Simulation summary

AgLi3Cl4 (space group Pm-3m) was studied in PET-OMAD-S (machine-learned potential), where its shear sound speed (polycrystalline) equals 2.270 km s⁻¹ and its θD^el equals 289.0 K.

Within r2SCAN+D4, Zn2CaSb2 (space group P-3m1) (-1.5% biaxial strain in the (0001) plane) is found to have an E(ε) − E(0) of 4.465 meV/atom and a half-trace of the in-plane stress tensor (compression negative) of -1.952 GPa.

Within vdW-DF-cx, NbTiVN3 (space group I4mm) (remark: doubtful: it includes the strain energy of another functional's geometry) is found to have a ΔHf of -1.65 eV atom⁻¹.

AlBNAs (space group R3m) was studied in PBEsol on HSE06 bands + SOC, where its one-third of the trace of the electron mobility tensor at 300 K equals 386.9 cm²/Vs, its mobility of electrons within the basal plane at T = 300 K equals 364.4 cm²/Vs, its c-axis electron mobility at 300 K equals 431.8 cm²/Vs, its mean μe in the strained plane at 300 K equals 364.4 cm²/Vs and its electron mobility μ⊥ (perpendicular to the strained plane, T = 300 K) equals 431.8 cm²/Vs.

Within PBE, layered alpha-lithium aluminate (+1.6% biaxial strain in the (11-20) plane) is found to have an E(ε) − E(0) of 4.237 meV/atom and a half-trace of the in-plane stress tensor (compression negative) of 4.978 GPa.

zinc-blende cadmium telluride (space group F-43m) (+1.5% uniaxial strain along [001]) was studied in PBE, where its calculated lowest direct band-gap energy E_dir equals 0.542 eV. In experiments on unstrained CdTe (cubic, F-43m), the band gap is 1.45 eV.

AuScGe (space group P6_3mc) (at 5 GPa) was studied in WC (remark: doubtful), where its near-Fermi-level density of states (DOS, window half-width ≈ 0.2 eV) equals 0.189 states/eV per atom.

ZnSiN2 (space group P3m1) was studied in LDA, where its volume equals 10.2 Å3/atom.

CdCN2 (space group R-3m) (at 20 GPa) was studied in PBEsol, where its a-axis lattice constant equals 3.264 Å, its c lattice constant equals 14.56 Å, its theoretical density equals 5.654 g/cc, its average distance from each atom to its closest neighbor equals 1.474 Å, its shortest N–neighbor distance in the first coordination shell equals 1.220 Å and its distance from N to its farthest first-shell neighbor equals 1.220 Å. Measurements on CdCN2 (R-3m) at ambient pressure find a = 3.532, c = 14.555 Å (diffraction).

ordered AlSb0.75As0.25 (space group R3m) was studied in PBEsol, where its effective mass of electrons equals 0.10 m_0.

C15 Zn2Zr (-3% uniaxial strain along [001]) was studied in WC, where its near-Fermi-level density of states (DOS, window half-width ≈ 0.2 eV) equals 1.203 states/eV per atom.

Within PBE, wurtzite BP (space group P63mc) (+2.4% biaxial strain in the (11-20) plane) (remark: doubtful) is found to have an effective mass of electrons of 0.36 m_0. As measured, unstrained BP (zincblende, F-43m) has an electron mass of 0.67 m_e (300 K).

HgCsBr3 (space group Pm-3m) was studied in PBEsol, where its aggregate compressional wave velocity VP equals 2.740 km s⁻¹, its shear sound speed (polycrystalline) equals 1.320 km s⁻¹ and its θD^el equals 136.4 K.

hcp rhenium (space group P6_3/mmc) (+2.4% biaxial strain in the (0001) plane) was studied in PBE, where its near-Fermi-level density of states (DOS, window half-width ≈ 0.2 eV) equals 0.951 states/eV per atom, its avg. Fermi velocity vF equals 4.335 10⁵ m/s, its E(ε) − E(0) equals 35.80 meV/atom and its half-trace of the in-plane stress tensor (compression negative) equals 14.77 GPa.

Within PET-OMAD-S (machine-learned potential), Ag3Sr (space group Pm-3m) is found to have a volume of 22.3 Å3/atom.

NbMo (space group Pm-3m) was studied in PBEsol (remark: without LO-TO splitting), where its highest-frequency Γ mode without LO–TO splitting equals 257 cm-1.